[rigid-ion Morse (force field)] SnO2 (space group Fddd): volume per atom = 13.2 Å³/atom [experiment: SnO2 (P42/mnm): volume 11.91 Å³/atom (diffraction)]
[PET-MAD-S 1.6 (machine-learned potential)] Ca2SSe (space group #166), uniaxial strain ∥ [0001]: +1.5%: energy relative to the unstrained structure = 1.339 meV atom⁻¹, σ_uniaxial (tensile > 0) = 1.181 GPa
[DFT-HSE06] Sc4S (space group #166), P = 1 GPa: volume per atom = 22.4 Å³/atom
[MACE-MPA-0 (machine-learned potential)] Pt2Cu (space group #139) (remark: without LO-TO splitting): highest optical phonon frequency at Γ = 204 1/cm
[MACE-MPA-0 (machine-learned potential)] TiNb2Cr (space group #123): formation energy = 0.07 eV atom⁻¹
[MACE-MPA-0 (machine-learned potential)] RbPdH3 (space group P63/mmc): single-crystal elastic constant C44 = 4.92 GPa, Poisson's ratio (Voigt–Reuss–Hill average) = 0.293
[HSE06+D3(BJ)] Cu2MoBr6 (space group #148): formation energy = -0.70 eV atom⁻¹
[DFT (LDA)] CsKPdC2 (space group #156), lattice fixed to that of RbKPdC2: computed VBM–CBM gap = 1.79 eV
[DFT-HSE06] Ag2BiGaS4 (space group #82): volume per atom = 25.0 Å³/atom
[DFT-r2SCAN] CdPbF6 (space group #148): lowest ω_opt(Γ) (< 0 if imaginary) = 91.57 1/cm, mean clamped-ion dielectric constant = 2.519, directionally averaged long-wavelength refractive index = 1.587, birefringence (ne − no) = 0.033
[DFT-PBEsol] Ca2Pd3Ag (space group #166): ρ0λ within the basal plane = 15.77 10⁻¹⁶ Ω m², (ρλ)_c = 14.93 10⁻¹⁶ Ω m², Poisson's ratio (Voigt–Reuss–Hill average) = 0.317, polycrystalline longitudinal sound velocity = 4.556 km/s, transverse elastic wave velocity in the polycrystal = 2.361 km/s, Debye temperature from elastic constants = 295.1 K
[DFT-r2SCAN] BaCaZnIn (space group #216) (remark: doubtful): λep = 1.142, electron mean free path at 300 K = 2.797 nm
[DFT-PBEsol] Cd2Mg3ZnSe6 (space group #1): formation energy = -0.90 eV atom⁻¹
[DFT-HSE06] CaInGe (space group P63/mmc) (remark: without LO-TO splitting): highest optical phonon frequency at Γ = 227 1/cm
[PET-OMat-S (machine-learned potential)] Ga5AlAs6 (space group #21) (remark: without LO-TO splitting): highest optical phonon frequency at Γ = 345 1/cm
[PET-OMat-S (machine-learned potential)] LiMoOsAl (space group #216), -1.2% biaxial strain parallel to (001) (remark: without LO-TO splitting): highest optical phonon frequency at Γ = 472 1/cm